We ran WC on CoPt3AgCd3 (No. 99) and found that its V/N is 16.2 Å³/atom. We ran DFT-LDA on CoNi3 (No. 166) (biaxially strained by +1.5% in the (0001) plane) and found that its V/N is 10.2 Å³/atom. We ran WC on PdCo3 (Pm-3m) (on the lattice of PdCu3) and found that its magnetic moment is 1.41 μB per atom. When HgZn3O4 (P3m1) is calculated with DFT (PBE), the ρ_calc is 6.994 g/cc, the avg. NN distance r_NN is 2.021 Å, the cell parameter a is 3.339 Å, the lattice parameter c is 11.33 Å and the mean distance d_avg of the 4 nearest atoms from the Hg site is 2.275 Å. When Zr3Si3N8 (No. 5) is calculated with HSE06@PBE, the theoretical E_g is 2.82 eV. We ran DFT (PBEsol) on Ge4SSeTe2 (No. 10) (remark: doubtful: it includes the strain energy of another functional's geometry) and found that its formation energy from the elements is -0.15 eV/atom. We ran AM05 on Co7Ge2Si2 (No. 156) and found that its theoretical E_g is 0.00 eV. When Pd5AuSn2 (No. 25) (P = 2.5 GPa) is calculated with DFT (PBE), the cell parameter a is 4.683 Å, the unit-cell edge length b is 5.832 Å, the lattice parameter c is 4.858 Å, the ρ_calc is 12.10 g/cc, the avg. NN distance r_NN is 2.806 Å and the mean distance d_avg of the 12 nearest atoms from the Au site is 2.876 Å. We ran DFT (PBEsol) on TiPO4 (No. 63) (biaxially strained by +1% in the (010) plane) and found that its cell parameter a is 5.537 Å, its unit-cell edge length b is 7.963 Å, its lattice parameter c is 5.879 Å, its ρ_calc is 3.660 g/cc, its avg. NN distance r_NN is 1.621 Å and its distance from oxygen to the closest atom in its first coordination shell is 1.536 Å. Measurements on TiPO4 (Cmcm) find a = 5.298, b = 7.911, c = 6.347 Å (X-ray diffraction, on the paper's own axes). We ran DFT (PBEsol) on HfZr2SiO8 (Pm) and found that its V/N is 11.4 Å³/atom. We ran DFT (PBE) on HfMoN2 (No. 164) (biaxially strained by -4.5% in the (0001) plane) and found that its density of states within about 0.2 eV of the Fermi energy is 0.221 states/eV per atom, its mean magnitude of the group velocity on the Fermi surface is 4.060 10⁵ m/s, its E(ε) − E(0) is 86.49 meV per atom and its mean in-plane stress σ_∥ (positive = tensile) is -30.56 GPa. We ran DFT (PBE) on Ga2AlPAs2 (P3m1) (+0.5% biaxial strain in the (0001) plane) and found that its (0001) out-of-plane strain is -0.218 %.